Relaxed structures from a DFT study of interstitial Ta in Sb2S3 (Pnma)

They can include metastable forms and reference structures, such as a clean host or a free molecule. Learned potentials proposed many of the starting structures, and made any amorphous part.

A periodic cell (S36Sb24Ta, net moment 1 μB), relaxed in DD-RSH-CAM:
61
Lattice="0 0 -11.2231 0 -11.4668 0 -11.522 0 0" pbc="T T T"
Sb -1.892 -6.695 -10.681
Sb -9.541 -6.862 -10.352
Sb -5.74 -6.861 -10.382
S -9.643 -1.444 -10.2
S -5.781 -1.434 -10.205
S -1.944 -1.441 -10.192
S -1.92 -9.069 -9.701
S -5.687 -9.159 -9.57
S -9.636 -9.135 -9.511
Sb -3.866 -2.612 -9.051
Sb -0.031 -2.629 -9.047
Sb -7.71 -2.543 -8.966
S -3.585 -6.256 -8.805
S -0.279 -6.23 -8.793
S -7.622 -6.306 -8.701
Ta -1.933 -7.68 -7.596
S -7.696 -0.531 -7.468
S -3.815 -0.637 -7.436
S -0.048 -0.642 -7.44
Sb -7.635 -8.356 -6.913
Sb -10.963 -9.141 -6.822
Sb -4.392 -9.144 -6.783
S -9.593 -3.423 -6.66
S -5.778 -3.425 -6.661
S -1.925 -3.476 -6.617
S -9.606 -7.174 -5.986
S -5.703 -7.157 -5.926
Sb -9.626 -1.14 -5.754
Sb -5.778 -1.146 -5.754
Sb -1.933 -1.232 -5.66
S -1.934 -7.003 -5.481
Sb -7.708 -4.507 -4.918
Sb -3.858 -4.528 -4.88
Sb -0.032 -4.531 -4.885
S -7.696 -9.948 -4.588
S -11.51 -9.965 -4.466
S -3.861 -10 -4.419
S -11.514 -2.258 -3.936
S -7.688 -2.272 -3.937
S -3.868 -2.257 -3.926
Sb -9.562 -8.836 -3.238
Sb -5.807 -8.827 -3.231
Sb -1.919 -8.797 -3.101
S -5.775 -5.158 -3.142
S -9.59 -5.149 -3.145
S -1.925 -5.066 -3.107
S -9.526 -10.873 -1.791
S -5.842 -10.871 -1.79
S -1.894 -10.892 -1.786
Sb -9.558 -3.151 -1.667
Sb -5.779 -3.152 -1.682
Sb -1.907 -3.038 -1.66
S -11.44 -8.018 -1.106
S -3.911 -8.044 -1.131
S -7.683 -7.943 -0.947
S -7.665 -4.238 -0.375
S -3.808 -4.162 -0.401
S -0.001 -4.171 -0.399
Sb -11.458 -10.237 -0.062
Sb -3.892 -10.248 -0.056
Sb -7.667 -10.226 -0.007

A periodic cell (S36Sb24Ta, charge -1), relaxed in DD-RSH-CAM:
61
Lattice="0 0 -11.2231 0 -11.4668 0 -11.522 0 0" pbc="T T T"
Sb -7.647 -10.125 -11.11
Sb -1.923 -6.538 -10.38
Sb -9.747 -6.869 -10.348
Sb -5.639 -6.828 -10.345
S -1.942 -1.597 -10.261
S -9.643 -1.46 -10.222
S -5.779 -1.453 -10.23
S -5.808 -9.126 -9.561
S -9.507 -9.117 -9.477
S -1.94 -9.887 -9.08
Sb -3.893 -2.656 -9.051
Sb 0 -2.676 -9.041
Sb -7.707 -2.555 -8.983
S -7.621 -6.212 -8.659
S -3.743 -6.254 -8.583
S -0.144 -6.213 -8.571
Ta -1.918 -7.964 -7.977
S -3.827 -0.689 -7.461
S -0.029 -0.697 -7.466
S -7.69 -0.523 -7.493
Sb -7.63 -8.167 -7.083
Sb -10.95 -9.153 -6.834
Sb -4.374 -9.125 -6.77
S -9.586 -3.426 -6.712
S -5.778 -3.429 -6.701
S -1.917 -3.505 -6.633
S -9.626 -7.19 -5.968
S -5.673 -7.163 -5.897
Sb -9.616 -1.155 -5.782
Sb -5.769 -1.164 -5.778
S -1.9 -6.99 -5.67
Sb -1.926 -1.262 -5.648
Sb -3.846 -4.572 -4.928
Sb -0.043 -4.57 -4.936
Sb -7.701 -4.533 -4.943
S -3.759 -9.869 -4.461
S -0.092 -9.904 -4.529
S -7.703 -9.885 -4.382
S -11.516 -2.273 -3.969
S -7.685 -2.278 -4.017
S -3.853 -2.275 -3.963
Sb -1.905 -8.342 -3.607
Sb -9.597 -8.8 -3.158
S -9.559 -5.14 -3.174
S -5.789 -5.137 -3.17
S -1.923 -5.09 -3.166
Sb -5.844 -8.744 -3.113
S -9.693 -10.862 -1.784
S -5.704 -10.837 -1.78
S -1.893 -10.754 -1.807
Sb -9.536 -3.142 -1.679
Sb -5.788 -3.13 -1.686
Sb -1.896 -3.072 -1.644
S -7.701 -7.959 -1.07
S -3.817 -7.911 -0.902
S -0.002 -7.916 -0.821
S -11.455 -4.222 -0.47
S -3.86 -4.201 -0.462
S -7.656 -4.241 -0.39
Sb -0.039 -10.277 -0.154
Sb -3.786 -10.238 -0.176

A periodic cell (S36Sb24Ta, charge -2, net moment 1 μB), relaxed in DD-RSH-CAM:
61
Lattice="0 0 -11.2231 0 -11.4668 0 -11.522 0 0" pbc="T T T"
Sb -1.924 -6.529 -10.394
Sb -5.622 -6.825 -10.254
S -1.942 -1.615 -10.287
Sb -9.761 -6.835 -10.218
S -9.633 -1.481 -10.237
S -5.785 -1.475 -10.242
S -5.808 -9.114 -9.5
S -9.518 -9.095 -9.428
S -1.935 -9.84 -9.244
Sb -3.894 -2.68 -9.069
Sb 0 -2.699 -9.057
Sb -7.706 -2.582 -9.001
S -7.634 -6.203 -8.594
S -3.721 -6.198 -8.577
S -0.147 -6.168 -8.553
Ta -1.93 -7.92 -7.947
S -3.814 -0.688 -7.509
S -0.034 -0.695 -7.51
S -7.691 -0.531 -7.526
Sb -7.639 -8.204 -7.057
Sb -10.991 -9.172 -6.81
Sb -4.34 -9.16 -6.777
S -1.915 -3.504 -6.662
S -9.599 -3.419 -6.739
S -5.768 -3.419 -6.734
S -9.65 -7.205 -5.976
S -5.652 -7.195 -5.922
Sb -9.617 -1.134 -5.819
Sb -5.761 -1.147 -5.814
Sb -1.92 -1.248 -5.685
S -1.923 -7.002 -5.647
Sb -0.051 -4.573 -4.962
Sb -7.708 -4.525 -4.971
Sb -3.85 -4.575 -4.949
S -0.109 -9.909 -4.485
S -3.761 -9.908 -4.43
S -7.717 -9.84 -4.433
S -7.684 -2.262 -4.063
S -11.521 -2.269 -4.002
S -3.853 -2.267 -3.994
Sb -1.923 -8.399 -3.561
S -9.552 -5.121 -3.203
S -5.796 -5.12 -3.199
S -1.927 -5.082 -3.184
Sb -9.565 -8.798 -3.075
Sb -5.86 -8.788 -3.088
S -9.629 -10.871 -1.756
S -5.769 -10.858 -1.774
S -1.884 -10.753 -1.721
Sb -9.528 -3.125 -1.691
Sb -5.791 -3.111 -1.708
Sb -1.895 -3.061 -1.664
S -7.701 -7.989 -1.116
S -3.793 -7.922 -0.821
S -0.004 -7.92 -0.778
S -11.449 -4.222 -0.509
S -3.861 -4.198 -0.499
S -7.655 -4.244 -0.423
Sb -7.642 -10.18 -0.005
Sb -3.704 -10.224 -0.016
Sb -0.076 -10.246 -0.027

A periodic cell (S36Sb24Ta, charge -3), relaxed in DD-RSH-CAM with forces of up to 0.16 eV/Å left:
61
Lattice="0 0 -11.2231 0 -11.4668 0 -11.522 0 0" pbc="T T T"
Sb -7.695 -10.166 -11.152
Sb -9.64 -6.816 -10.263
Sb -5.667 -6.801 -10.29
Sb -1.895 -6.446 -10.269
S -1.951 -1.626 -10.289
S -9.661 -1.545 -10.253
S -5.78 -1.533 -10.252
S -5.681 -9.046 -9.374
S -9.603 -9.019 -9.27
S -1.942 -9.769 -9.157
Sb -0.031 -2.761 -9.086
Sb -3.882 -2.742 -9.105
Sb -7.72 -2.629 -9.006
S -7.61 -6.188 -8.504
S -3.704 -6.204 -8.418
S -0.17 -6.181 -8.388
Ta -1.928 -7.879 -7.911
S -0.047 -0.742 -7.552
S -7.702 -0.575 -7.571
S -3.813 -0.741 -7.535
Sb -7.617 -8.325 -7.227
Sb -11.043 -9.272 -6.762
S -5.773 -3.451 -6.76
S -9.607 -3.445 -6.77
Sb -4.318 -9.251 -6.715
S -1.924 -3.534 -6.662
S -9.553 -7.349 -5.889
Sb -9.635 -1.15 -5.862
S -5.739 -7.295 -5.842
Sb -5.754 -1.175 -5.841
Sb -1.93 -1.239 -5.683
S -1.93 -7.039 -5.58
Sb -7.699 -4.552 -4.967
Sb -3.811 -4.626 -4.999
Sb -0.088 -4.613 -5.007
S -7.693 -10.15 -4.658
S -3.692 -10.059 -4.47
S -0.162 -10.049 -4.512
S -7.684 -2.28 -4.082
S -11.52 -2.304 -4.022
S -3.864 -2.301 -4.027
Sb -1.91 -8.597 -3.541
Sb -9.159 -8.526 -3.492
Sb -6.22 -8.543 -3.446
S -9.558 -5.131 -3.214
S -5.794 -5.126 -3.207
S -1.935 -5.082 -3.205
S -9.488 -10.657 -1.679
S -1.874 -10.721 -1.693
S -5.926 -10.634 -1.684
Sb -9.537 -3.118 -1.717
Sb -5.784 -3.109 -1.725
Sb -1.896 -3.044 -1.726
S -3.804 -7.781 -0.782
S -11.494 -7.776 -0.724
S -7.692 -7.768 -0.598
S -11.469 -4.203 -0.546
S -3.854 -4.193 -0.529
S -7.659 -4.239 -0.443
Sb -11.488 -10.133 -0.108
Sb -3.88 -10.095 -0.079

A periodic cell (S36Sb24Ta, charge -4, net moment 1 μB), relaxed in DD-RSH-CAM:
61
Lattice="0 0 -11.2231 0 -11.4668 0 -11.522 0 0" pbc="T T T"
Sb -7.678 -10.113 -10.876
Sb -10.004 -6.679 -10.603
Sb -2.042 -6.881 -10.256
Sb -6.122 -6.775 -10.292
S -9.765 -1.516 -10.339
S -5.756 -1.622 -10.193
S -1.961 -1.396 -10.158
S -9.618 -9.309 -9.532
S -1.969 -9.14 -9.248
S -5.928 -8.962 -9.152
Sb -3.916 -2.709 -8.971
Sb -11.452 -2.612 -8.968
S 0.001 -6.349 -8.674
Sb -7.68 -2.717 -8.642
S -7.858 -6.152 -8.541
S -3.808 -6.21 -8.531
S -7.782 -0.496 -7.638
S -11.511 -0.576 -7.51
S -3.734 -0.63 -7.529
Sb -3.605 -8.355 -7.389
Sb -7.758 -8.238 -7.127
S -5.805 -3.404 -6.914
Sb -11.372 -8.519 -6.82
S -9.54 -3.413 -6.788
S -1.913 -3.478 -6.635
S -1.809 -7.359 -5.895
S -5.795 -7.233 -5.86
S -9.629 -7.093 -5.778
Sb -5.521 -1.124 -5.782
Sb -1.695 -1.225 -5.7
Sb -9.417 -1.102 -5.741
S -4.139 -10.31 -4.878
Sb -0.269 -4.571 -4.942
S -7.866 -10.231 -4.842
Sb -3.915 -5.023 -4.769
Sb -7.773 -4.531 -4.752
S -11.397 -9.987 -4.666
S -11.472 -2.31 -4.079
S -7.677 -2.241 -3.974
S -3.916 -1.945 -3.979
Sb -5.561 -8.656 -3.715
Sb -9.487 -9.019 -3.521
S -2.029 -4.975 -3.204
S -9.59 -5.193 -3.137
S -5.771 -5.208 -3.073
Sb -2.869 -8.42 -2.817
Ta -3.443 -11.281 -2.709
S -1.137 -0.024 -2.226
S -5.646 -11.042 -1.843
S -9.406 -10.879 -1.663
Sb -9.601 -3.28 -1.47
Sb -5.676 -3.16 -1.334
Sb -2.127 -2.188 -1.326
S -0.102 -8.024 -0.909
S -7.527 -8.001 -0.84
S -3.949 -8.059 -0.566
S -7.636 -4.372 -0.346
S -11.274 -4.55 -0.231
S -3.892 -4.325 -0.23
Sb -3.958 -10.523 -0.038
Sb -11.234 -10.338 -0.039

A periodic cell (S36Sb24Ta, charge +4, net moment 1 μB), relaxed in DD-RSH-CAM:
61
Lattice="0 0 -11.2231 0 -11.4668 0 -11.522 0 0" pbc="T T T"
Sb -9.6 -7.046 -10.623
Sb -5.725 -7.045 -10.397
Sb -1.952 -7.036 -10.386
S -5.511 -1.254 -10.084
S -2.158 -1.248 -10.074
S -9.602 -1.512 -10.039
S -9.607 -9.33 -9.629
S -5.724 -9.407 -9.486
S -1.965 -9.409 -9.496
Sb -3.83 -2.894 -9.362
Ta -3.843 -10.996 -9.201
S -7.647 -6.412 -8.831
S -0.039 -6.412 -8.822
S -3.836 -6.336 -8.691
Sb -11.467 -2.499 -8.669
Sb -7.73 -2.495 -8.673
S -7.626 -0.455 -7.282
S -0.026 -0.456 -7.277
Sb -7.681 -8.31 -7.152
Sb -11.481 -8.319 -7.149
S -3.83 -0.432 -7.128
Sb -3.815 -8.261 -7.01
S -9.588 -3.293 -6.829
S -5.734 -3.38 -6.499
S -1.892 -3.375 -6.502
S -9.583 -7.139 -6.015
S -5.8 -7.135 -5.919
S -1.821 -7.143 -5.91
Sb -9.579 -1.054 -5.699
Sb -5.855 -1.206 -5.356
Sb -1.77 -1.208 -5.35
Sb -3.811 -4.464 -4.995
Sb -7.611 -4.593 -4.726
Sb -0.001 -4.593 -4.722
S -11.486 -9.991 -4.624
S -7.753 -9.995 -4.631
S -3.863 -9.843 -4.644
S -11.45 -2.289 -3.82
S -7.7 -2.297 -3.816
S -3.821 -2.314 -3.806
Sb -5.82 -8.811 -3.417
Sb -1.898 -8.811 -3.41
Sb -9.616 -8.932 -3.324
S -5.748 -5.2 -3.105
S -1.87 -5.197 -3.1
S -9.575 -5.144 -3.031
S -5.818 -11.019 -2.092
S -1.883 -11.017 -2.092
S -9.609 -10.992 -1.846
Sb -5.818 -3.191 -1.65
Sb -1.788 -3.197 -1.641
Sb -9.562 -3.207 -1.385
S -3.852 -8.046 -1.308
S -7.638 -8.132 -0.992
S -0.048 -8.135 -1.006
Sb -3.853 -10.373 -0.799
S -3.801 -4.275 -0.346
S -11.517 -4.272 -0.231
S -7.602 -4.269 -0.235
Sb -11.462 -10.386 -0.09
Sb -7.77 -10.391 -0.083

A periodic cell (S36Sb24Ta, charge +2, atomic moments summing to 0.6 μB), relaxed in r2SCAN+rVV10 with forces of up to 0.14 eV/Å left:
61
Lattice="0 0 -11.2231 0 -11.4668 0 -11.522 0 0" pbc="T T T"
Sb -9.606 -6.929 -10.538
Sb -5.783 -6.95 -10.465
Sb -1.936 -6.912 -10.52
S -9.585 -1.533 -10.206
S -5.749 -1.467 -10.123
S -1.98 -1.473 -10.121
S -9.63 -9.175 -9.523
S -1.974 -9.188 -9.525
S -5.794 -9.194 -9.433
Sb -7.628 -2.668 -8.932
Sb -3.878 -2.631 -8.865
Sb -0.017 -2.602 -8.854
S -0.028 -6.269 -8.758
S -7.731 -6.247 -8.752
S -3.858 -6.261 -8.729
S -11.485 -0.553 -7.449
S -7.673 -0.614 -7.442
S -3.784 -0.593 -7.362
Sb -7.657 -8.295 -7.294
Sb -0.028 -8.327 -7.265
Sb -3.853 -8.275 -7.246
S -9.615 -3.493 -6.698
S -5.7 -3.502 -6.6
S -1.788 -3.45 -6.569
S -9.639 -7.24 -5.96
S -5.777 -7.216 -5.959
S -1.898 -7.192 -5.938
Sb -9.513 -1.169 -5.7
Sb -11.413 -4.906 -5.603
Sb -5.693 -1.191 -5.609
Sb -1.895 -1.124 -5.577
Sb -7.414 -4.654 -4.882
Sb -3.668 -4.578 -4.764
S -7.758 -10.072 -4.629
S -3.882 -10.049 -4.599
S -0.062 -10.027 -4.634
S -7.655 -2.358 -3.98
S -3.788 -2.24 -3.961
S -11.411 -2.033 -3.732
Sb -5.822 -8.974 -3.352
Sb -9.653 -8.919 -3.412
Sb -1.972 -8.938 -3.34
S -5.636 -5.16 -3.096
S -9.362 -5.481 -3.029
S -1.849 -5.086 -2.907
Ta -11.104 -4.091 -2.744
S -5.811 -10.991 -1.827
S -1.962 -10.959 -1.796
S -9.659 -10.933 -1.808
Sb -5.779 -3.144 -1.382
Sb -8.97 -2.412 -1.36
Sb -2.203 -3.005 -1.179
S -3.897 -8.04 -1.061
S -7.71 -8.057 -1.032
S -0.04 -8.037 -1.045
S -0.214 -4.222 -0.377
S -7.625 -4.317 -0.289
Sb -7.731 -10.339 -0.095
Sb -3.881 -10.3 -0.087
S -3.971 -4.375 -0.113
Sb -0.066 -10.28 -0.03

A periodic cell (S36Sb24Ta, atomic moments summing to 0.6 μB), relaxed in r2SCAN+rVV10:
61
Lattice="0 0 -11.2231 0 -11.4668 0 -11.522 0 0" pbc="T T T"
Sb -11.495 -10.271 -11.217
Sb -3.818 -10.266 -11.179
S -9.63 -1.271 -10.619
Sb -9.591 -6.941 -10.437
Sb -5.744 -6.876 -10.348
Sb -1.902 -6.869 -10.342
S -5.815 -1.412 -10.221
S -1.904 -1.438 -10.169
S -9.598 -9.202 -9.469
S -5.754 -9.166 -9.415
S -1.925 -9.169 -9.416
Sb -7.133 -3.406 -9.297
Sb -0.546 -3.419 -9.264
Sb -3.877 -2.644 -9.22
S -11.481 -6.329 -8.635
S -7.699 -6.32 -8.646
S -3.835 -6.228 -8.611
Ta -9.59 -1.957 -8.504
S -3.895 -0.557 -7.421
S -11.251 -0.486 -7.333
S -7.933 -0.518 -7.317
Sb -3.806 -8.282 -7.119
Sb -11.482 -8.369 -7.029
Sb -7.649 -8.357 -7.033
S -1.888 -3.413 -6.576
S -5.829 -3.435 -6.52
S -9.605 -3.359 -6.411
S -9.567 -7.155 -5.887
S -5.741 -7.159 -5.875
S -1.869 -7.169 -5.875
Sb -1.976 -1.114 -5.757
Sb -5.772 -1.115 -5.724
Sb -9.63 -0.95 -5.413
Sb -3.852 -4.507 -4.859
Sb -7.631 -4.532 -4.808
Sb -0.063 -4.523 -4.804
S -3.859 -9.982 -4.516
S -7.712 -9.91 -4.495
S -0.002 -9.917 -4.495
S -3.844 -2.198 -3.913
S -0.075 -2.271 -3.766
S -7.625 -2.295 -3.741
Sb -5.749 -8.881 -3.203
Sb -1.965 -8.89 -3.208
Sb -9.614 -8.752 -3.224
S -9.622 -5.176 -3.067
S -5.683 -5.149 -3.066
S -1.988 -5.148 -3.062
S -9.6 -10.814 -1.801
Sb -9.61 -3.042 -1.764
S -5.752 -10.933 -1.749
S -1.921 -10.94 -1.744
Sb -5.724 -3.063 -1.638
Sb -1.957 -3.07 -1.632
S -7.651 -7.977 -0.975
S -3.832 -8.009 -0.962
S -0.013 -7.977 -0.965
S -7.667 -4.27 -0.443
S -0.009 -4.255 -0.405
S -3.826 -4.234 -0.29
Sb -7.671 -10.271 -0.005
